PBEsol+D3(BJ) gives SrCO3 (space group Pnma, #62) (remark: doubtful: it relaxed to a cell whose proportions differ from the given one's by over 8%) a calculated smallest direct gap of 4.615 eV.
DFT-PBE predicts that the neutral point defect V_{P} (site 2 of 3) in ordered In0.2Al0.8P0.6As0.4 (space group Cm, #8) (30-atom host supercell) has a calculated widest gap near the Fermi level of 0.513 eV and a calculated gap between filled and empty levels of 0.000 eV.
DFT-PBEsol gives a thin film exposing the (110) face of PtAl2 (~8 Å thick, outermost Al replaced by Ga) a density of states within about 0.2 eV of the Fermi level of 0.428 states/eV per atom.
PBE+D3(BJ) predicts that a neutral Se vacancy (site 2 of 6) in SnGeSSe3 (space group Pm) (24-atom cell) has a mean outward shift of the defect site's first shell of neighbours of 0.009 Å and a largest shift of a host atom of 0.587 Å.
DFT-PBEsol gives KMo3Te3 (space group P63/m, #176) a volume of 26.0 Å³ per atom.
DFT-PBEsol gives the (1 0 0) TaZrN surface (space group P4/nmm, #129) (7.7 Å thin film) a work function of 3.88 eV.
DFT-PBEsol predicts that a neutral O vacancy in anti-Ruddlesden-Popper Ca4Sb2O (space group I4/mmm) (35-atom cell, from the pure elements) has a defect formation energy of 6.35 eV.
r2SCANh gives ordered KCl0.5Br0.5 (space group R-3m, #166) a calculated widest gap near the Fermi level of 6.203 eV and a calculated gap between filled and empty levels of 6.203 eV.
DFT-PBEsol gives the neutral point defect As_{Al} in ordered Ga0.75Al0.25As (space group Amm2, #38) (32-atom host supercell) a mean outward shift of the defect site's first shell of neighbours of 0.124 Å and a largest shift of a host atom of 0.138 Å.
DFT (LDA) predicts that the point defect Te_{I} in a sheet of NbS2I2 (x_Te = 8.33%) has an electron affinity of 5.34 eV.
DFT-r2SCAN gives Cs2MnS2 (space group Ibam) a largest spin moment on one atom of 4.215 μB.
DFT-PBE gives the (0 1 0) In3Sn surface (space group Cm, #8) (8.3 Å thin film) (remark: doubtful: it includes the strain energy of another functional's geometry) a surface energy of 0.18 J/m².
DFT-PBE gives the (0 0 1) KSbSe2 surface (space group P2/c, #13) (12.5 Å thin film) a surface energy of 0.11 J/m².
DFT-r2SCAN predicts that the point defect Na_{Hf} in HfZrCN (space group P3m1, #156) (1 in every 9 substituted) has a substitution energy of 4.59 eV.
SevenNet-0 (machine-learned potential) predicts that FeCoNi (space group I4mm, #107) (remark: doubtful: it relaxed to a cell whose proportions differ from the given one's by over 8%) has a bulk modulus of 57 GPa. In the lab, FeCoNi (alloy, Fm-3m) shows a bulk modulus of 177 GPa (from single-crystal sound velocities).
DFT-PBE gives Hg substituting for Ga in InGaTe2 (space group R-3m) (1 in 7) a density of states within about 0.4 eV of the Fermi level of 0.382 states/eV per atom.
MACE-MPA-0 (machine-learned potential) predicts that ordered Hf0.5Zr0.5GeO4 (space group Pm, #6) has an elastic Debye temperature of 383.9 K.
optB88-vdW gives the (11-20) PtCuAl4 surface (space group R-3m, #166) (4.1 Å thin film) a calculated band gap of 0.00 eV.
rev-vdW-DF2 predicts that ordered GeSb2Se0.5Te3.5 (space group Cm, #8) has a lattice constant a of 27.36 Å, a lattice constant b of 4.251 Å, a lattice constant c of 7.370 Å, a density of 6.243 g/cm³, a mean distance to the nearest neighbour of 2.948 Å and a β of the conventional cell of 95.16 °.
PET-OMAD-S+D3(BJ) (machine-learned potential) predicts that ordered Sb2Se1.25S0.25Te1.5 (space group P1, #1) has an energy of formation of -0.17 eV per atom.
DFT-PBEsol predicts that W2MoSi6 (space group C222, #21) (remark: doubtful: it includes the strain energy of another functional's geometry) has an energy of formation of -0.44 eV per atom.
DFT-HSE06 predicts that the neutral point defect Sb_{Bi} (next to 2 Se and 4 Te) in BiSbSeTe2 (space group P1, #1) (30-atom host supercell) has a calculated widest gap near the Fermi level of 0.602 eV and a calculated gap between filled and empty levels of 0.602 eV.
MACE-MPA-0 (machine-learned potential) gives RuIrO4 (space group P-421m, #113) an elastic constant C44 of 96.07 GPa and a Poisson's ratio (Hill average) of 0.350.
MACE-MPA-0 (machine-learned potential) predicts that the neutral point defect V_{In} (site 5 of 5) in In5AlAs6 (space group P3m1, #156) (36-atom supercell, elemental reference states) has a defect formation energy of 2.27 eV.
LDA (VWN) predicts that an isolated sheet of CdI2-type FeBr2 (layer count 4) has a net moment of 1.33 μB per atom.
RPBE+D3 predicts that a neutral Al vacancy (site 2 of 3) in InAl3N4 (space group Cm) (32-atom cell) (remark: doubtful: the moment doesn't fit the electron count, so bands are partly filled on this k-mesh) has a calculated widest gap near the Fermi level of 1.277 eV and a calculated gap between filled and empty levels of 0.000 eV.
DFT-PBEsol predicts that the neutral point defect V_{Ga} in ordered Ga0.25Al0.75N (space group Cm, #8) (32-atom supercell, -2.25% in-plane biaxial strain, (001)-oriented (hexagonal parent {10-11})) (remark: doubtful: the moment doesn't fit the electron count, so bands are partly filled on this k-mesh) has a net spin moment of the cell of 1.914 μB and a largest spin moment on one atom of 0.416 μB.
DFT-PBE gives the (010) surface of HfO2 (space group Pca21) (10.1 Å film) a surface energy of 1.77 J/m².
DFT-r2SCAN gives the neutral point defect V_{Ni} (next to 2 Bi, 3 In, 5 Ni and 1 Sb) in Ni6In2BiSb (space group P2, #3) (30-atom supercell, elemental reference states) (remark: doubtful: it includes the strain energy of another functional's geometry) a defect formation energy of 0.41 eV.
DFT-PBE gives the (1 0 0) GeSc2SeTe3 surface (space group Imm2, #44) (14.5 Å thin film) a calculated band gap of 0.52 eV.
DFT-PBEsol predicts that the (1 1 0) NiCu2Al surface (space group F-43m, #216) (6.0 Å thin film) has a work function of 4.92 eV.
revTPSS gives ordered AlP0.5As0.25Sb0.25 (space group R3m, #160) a calculated smallest direct gap of 0.911 eV.